With PET-OMAD-S (machine-learned potential), we obtain for NaBa4CuC2O10 in I-42m (at 6 GPa) a volume of 13.4 Å³ per atom.
With GGA-PBEsol, we obtain for Na₄GaI₃Cl₂ in No. 8 a volume of 29.0 Å³ per atom.
Calculations on Sc₃Ti₃Ru₂Al₄ in No. 139 with SevenNet-0 (machine-learned potential) yield a volume of 17.1 Å³ per atom.
Calculations on NbWS₃Se in No. 156 with rVV10 yield a volume of 20.0 Å³ per atom.
With r²SCAN, we obtain for Y₄Te₃Se₄ in No. 12 a volume of 30.1 Å³ per atom.
With GGA-PBEsol, we obtain for Ti₂CuPd₅ in No. 139 (-3.6% biaxial strain parallel to (001)) a volume of 13.7 Å³ per atom.
Calculations on RhInBr₆ in No. 5 with rVV10 yield a volume of 29.2 Å³ per atom.
With r²SCAN+SOC, we obtain for Lu₂Pt₂Al in No. 12 a volume of 19.7 Å³ per atom.
Calculations on LiRhSSe in No. 160 with N12 yield a volume of 17.4 Å³ per atom.
Calculations on ordered Cs₀.₂Rb₀.₄K₀.₄H in No. 12 with r²SCAN yield a volume of 26.3 Å³ per atom.
Calculations on Ru₄Cu₃NiP₄ in No. 215 with SevenNet-0 (machine-learned potential) yield a volume of 13.6 Å³ per atom.
Calculations on bromellite (beryllium monoxide) with DFT-LDA yield a volume of 6.8 Å³ per atom. As measured, it has a volume of 6.90 Å³/atom (diffraction).
With GGA-PBEsol, we obtain for β′-molybdic anhydride (+2% biaxial strain parallel to (001)) a volume of 14.1 Å³ per atom. As measured, unstrained MoO3 (P21/c) has a volume of 13.18 Å³/atom (diffraction).
With HSE, we obtain for NiAgCu₂ in No. 119 a volume of 13.0 Å³ per atom.
With rVV10, we obtain for pilsenite (Bi4Te3) in R-3m (at 1.5 GPa) a volume of 35.1 Å³ per atom. In the lab, Bi4Te3 (R-3m) at ambient pressure shows a volume of 34.22 Å³/atom (diffraction).
With r²SCAN, we obtain for SrAlInSnO6 in R3 (+1% biaxial strain in the (11-20) plane) a volume of 14.6 Å³ per atom.
Calculations on Rh₃Ag₂Sb in No. 164 with r²SCAN+D3(BJ)-ATM+SOC yield a volume of 15.6 Å³ per atom.
With HSE, we obtain for BaCaAsF in No. 129 a volume of 27.0 Å³ per atom.
Calculations on BaSrCu in No. 107 with r²SCAN yield a volume of 37.6 Å³ per atom.
Calculations on ordered W₀.₅Mo₀.₅Te₁.₇₅Se₀.₂₅ in No. 6 with rev-vdW-DF2 yield a volume of 25.9 Å³ per atom.
With HSE, we obtain for ordered Ge₀.₅Si₂.₅C in No. 160 a volume of 15.0 Å³ per atom.
With TM, we obtain for IrIn in No. 221 a volume of 16.6 Å³ per atom.
With PBEsol+D3(BJ), we obtain for AlGaTeSe₂ in No. 8 a volume of 23.5 Å³ per atom.
With MACE-MPA-0 (machine-learned potential), we obtain for Zr₂SiP₃ in No. 115 a volume of 16.5 Å³ per atom.
Calculations on Ir4Cu3 in R3 (at 5 GPa) with SCAN+rVV10 yield a volume of 12.5 Å³ per atom.
With GGA-PBEsol, we obtain for CsIF in No. 139 a volume of 33.1 Å³ per atom.
Calculations on AcF2I in P-3m1 (-0.8% uniaxial strain along [1-100]) with rVV10 yield a volume of 24.3 Å³ per atom.
Calculations on Zr₃Ti₃CuSe₂ in No. 189 with SevenNet-0 (machine-learned potential) yield a volume of 17.9 Å³ per atom.
With r²SCAN+D3(BJ), we obtain for VF₅ (vanadium(V) fluoride) in No. 9 (remark: doubtful: two programs disagree under rVV10) a volume of 13.9 Å³ per atom. In experiments on VF5 (Pnma), the volume is 14.16 Å³/atom (diffraction).
Calculations on Ta2NbSiC4 in P3m1 with HSE yield a volume of 13.1 Å³ per atom.
Calculations on CoAl₄ in No. 87 with SevenNet-0 (machine-learned potential) yield a volume of 14.1 Å³ per atom.
Calculations on TiAuIn in No. 194 with r²SCAN yield a volume of 18.4 Å³ per atom.